Simulation summary

According to SevenNet-0 (machine-learned potential), Ge2SSe3 in C2 has a bulk modulus K of 15 GPa. According to PET-OMat-S (machine-learned potential), W2TaSi6 in C2/m has a bulk modulus K of 202 GPa. According to PET-MAD-S 1.6 (machine-learned potential), Cs2LiAlI6 in P4/mmm has a bulk modulus K of 14 GPa. At the PET-MAD-S 1.6 (machine-learned potential) level, ZnSnBi2 in R3m shows a bulk modulus K of 37 GPa. At the PET-OMat-S (machine-learned potential) level, CoPt4Ni3Si8 in Pm shows a bulk modulus K of 171 GPa. According to rVV10, ReSeTe in P-3m1 has a bulk modulus K of 39 GPa. According to SevenNet-l3i5 (machine-learned potential), Ba2SrZr3O9 in Pmm2 has a bulk modulus K of 143 GPa. At the PET-OMAD-S (machine-learned potential) level, SnNbGe2 in P3m1 shows a bulk modulus K of 59 GPa. At the PET-OMat-S (machine-learned potential) level, Mg5Co9As7 in P-6 shows a bulk modulus K of 125 GPa. According to MACE-MPA-0 (machine-learned potential), K5Sr2P3 in Fmmm has a bulk modulus K of 21 GPa. At the WC level, fcc iridium in Fm-3m shows a bulk modulus K of 380 GPa. In the lab, Ir (Fm-3m) shows a bulk modulus of 360 GPa (fcc, 300 K, synchrotron powder XRD in diamond-anvil cell). At the PBE+D3(BJ) level, δ-HAlO2 in Pmn21 shows a bulk modulus K of 168 GPa. Experiment gives it a bulk modulus of 152 GPa (powder, static compression). At the PET-OMat-S (machine-learned potential) level, SnSi6Ge7 in R3 shows a bulk modulus K of 67 GPa. At the PBE level, Li3Ge2 in P4/mbm shows a bulk modulus K of 35 GPa. At the PET-OMat-S (machine-learned potential) level, Sr2FeTeO6 in Fm-3m shows a bulk modulus K of 119 GPa. According to PBE, gamma-iron (remark: not the ground state; doubtful) has a bulk modulus K of 212 GPa. As measured, Fe (Fm-3m) has a bulk modulus of 127 GPa (fcc, zero-pressure term of linear pressure fit, synchrotron X-ray diffraction). According to r2SCAN, SnSi2 in I-4m2 has a bulk modulus K of 73 GPa. According to PET-OMAD-S (machine-learned potential), CdSnSSe in Pmm2 has a bulk modulus K of 52 GPa. At the PET-MAD-S 1.6 (machine-learned potential) level, fcc aluminum shows a bulk modulus K of 83 GPa. Measurements on Al (Fm-3m) find a bulk modulus of 76 GPa (fcc). According to PBEsol, MgZn2O3 in P3m1 has a bulk modulus K of 135 GPa. According to PET-OMAD-S (machine-learned potential), AlB2P2As in I-4m2 has a bulk modulus K of 121 GPa. At the MACE-MPA-0 (machine-learned potential) level, rock-salt mercury sulfide in Fm-3m (constrained to the CdS lattice) shows a bulk modulus K of 85 GPa. Measurements on unstrained HgS (phase not stated) find a bulk modulus of 68.6 GPa. At the PBE level, YSc2N3 in Immm shows a bulk modulus K of 181 GPa. At the optB88-vdW level, simple cubic antimony shows a bulk modulus K of 48 GPa. In the lab, Sb (R-3m) shows a bulk modulus of 36.9 GPa (piston displacement). According to SevenNet-0+D3(BJ) (machine-learned potential), Ca2NF (calcium nitride fluoride) in P-3m1 has a bulk modulus K of 68 GPa. At the PBEsol level, CuGaSSe in Pmm2 shows a bulk modulus K of 78 GPa. According to PBEsol, W2MoCrN4 in P-3m1 (remark: doubtful) has a bulk modulus K of 386 GPa. At the MACE-MPA-0 (machine-learned potential) level, PbSi2Ge3 in Cm (constrained to the SnSi2Ge3 lattice) shows a bulk modulus K of 68 GPa. At the PBEsol level, GaN (gallium nitride) in Fm-3m (constrained to the AlN lattice) shows a bulk modulus K of 400 GPa. Measurements on GaN (NaCl type, Fm-3m) find a bulk modulus of 208 GPa (high-pressure phase, equation-of-state fit, high-pressure X-ray diffraction). According to LDA, Al4AsSb3 in R3m has a bulk modulus K of 60 GPa. At the PET-OMat-S (machine-learned potential) level, Hf2Zr3Al in R32 shows a bulk modulus K of 92 GPa. According to PET-OMat-S (machine-learned potential), FeCoMnNi in Pmmm has a bulk modulus K of 114 GPa.